Compound & Symmetry & Case & Theory & Remark & Calculated band gap [eV] & measured \\
\hline
Bi$_2$GeO$_5$ & Cmc2$_1$, orthorhombic & (001) in-plane biaxial strain of -3% & EV93 & - & 2.76 & Bi2GeO5 (orthorhombic, Cmc21): optical gap = 3.35 eV (powder, nanostructure, from absorption edge near 370 nm, nanosheet microflowers, UV-vis diffuse reflectance) \\
Cs$_2$PoI$_6$ & Fm-3m, cubic & - & HSE06 & - & 2.32 & - \\
BaCu$_2$O$_2$ & I4$_1$/amd, tetragonal & ε_[001] = +1%, uniaxial & HSE06 & - & 2.79 & - \\
CsKTeSe & P3m1 & on the lattice of CsRbTeSe & sX-LDA & - & 1.01 & - \\
LaFe$_2$Zn$_2$C & P4/mmm, tetragonal & - & mBEEF & - & 0.00 & - \\
CoRuNi$_{16}$ & C2/m, monoclinic & - & HSE12s & - & 0.00 & - \\
In$_5$Ga$_3$Se$_8$ & P3m1, trigonal & +2% [11-20] uniaxial strain, lateral dimensions fixed & r2SCAN+D3(BJ) & - & 0.72 & - \\
ZrMo$_2$S$_8$ & P-3m1, trigonal & - & TASK & - & 0.88 & - \\
MoCo5Al2 & R-3m & - & r2SCAN+rVV10 & doubtful & 0.00 & - \\
Ga$_3$Al$_5$PAs$_7$ & Pm, monoclinic & ε_[001] = +0.8%, uniaxial & PBEsol & - & 1.00 & - \\
Ba$_4$SbTe$_2$I & P2, monoclinic & - & HSE03 & - & 0.98 & - \\
InGaAsSb & Pmmn, orthorhombic & with the lattice vectors of InAlAsSb & N12 & - & 0.00 & - \\
MgCd3Se4 & C2/m & +2% uniaxial strain along [100] & r2SCAN & - & 0.27 & - \\
SrCaY4O8 & Amm2 & - & HSE06 & - & 4.65 & - \\
Ba10N4SeS3 & P1 & - & HSE12s+SOC & - & 1.50 & - \\
La$_2$Pt$_2$Ag & Cmmm, orthorhombic & - & r2SCAN-L & - & 0.00 & - \\
CsRbSn$_2$O$_3$ & R-3m, rhombohedral & +3.6% [1-100]/[0001] shear strain & r2SCANh & - & 1.90 & - \\
Al$_6$Se$_5$S & P3m1, trigonal & (0001) in-plane biaxial strain of +1.5% & HSE06+D3 & - & 1.96 & - \\
Ga$_3$AlPAs$_3$ & P3m1, trigonal & - & BLYP & - & 0.96 & - \\
C$_{16}$H$_{11}$ClO & P1, triclinic & (001) in-plane biaxial strain of -1% & HSE06+D3(BJ) & - & 3.04 & - \\
AgAuCl4 & C2/m & +4.5% uniaxial strain along [001] & GLLB-SC & - & 1.65 & - \\
Pt$_3$HgIn$_2$ & P4/mmm, tetragonal & (001) in-plane biaxial strain of +3% & r2SCAN & - & 0.00 & - \\
V$_2$MoS$_6$ & P-6m2, hexagonal & - & HSE06 & doubtful & 0.48 & - \\
AuTlI$_4$ & C2/m, monoclinic & P = 0.5 GPa & PBEsol & - & 0.19 & - \\
TaRh$_3$ & P6$_3$/mmc, hexagonal & - & HSE06 & - & 0.00 & - \\
SnS (tin monosulfide) & Pm-3m, cubic & - & WC & - & 0.00 & SnS (orthorhombic (GeS-type, Pnma)): band gap = 1.16 eV (single crystal, 20 K, x-polarised optical absorption) \\
PdS$_2$ (palladium disulfide) & Pnnm, orthorhombic & - & HSEsol & - & 0.00 & PdS2 (Pbca): band gap = 0.8 eV (powder, upper end of quoted experimental range 0.7-0.8 eV) \\
zircon-type LuVO4 & I41/amd & - & HSE06 & - & 4.56 & band gap = 3.87 eV (luminescence excitation spectra) \\
MgZn7O8 & Cm & +1.6% biaxial strain in the (100) plane & r2SCAN & - & 1.47 & - \\
C$_6$Al$_2$Cl$_{10}$N$_2$S$_4$ & P-1, triclinic & - & rMGGAC & - & 1.05 & - \\
MgZn$_3$Se$_4$ & Cc, monoclinic & - & HSE06 & - & 2.61 & - \\
Nb$_3$O$_5$ & P1, triclinic & - & SG4 & doubtful: the gap is so narrow that the bands may be crossed or inverted & 0.09 & - \\